LiO [C2/m], -3.6% uniaxial strain along [010] | PBE0-1/3 | computed band gap 6.56 eV [experiment: unstrained LiO (P63/mmc): optical gap = 3.0 eV (powder, 295 K, UV/Vis diffuse reflectance)]
tetragonal SiTaTi [I4/mmm, No. 139] | PET-MAD-S 1.6 (machine-learned potential) | heat of formation -0.61 eV per atom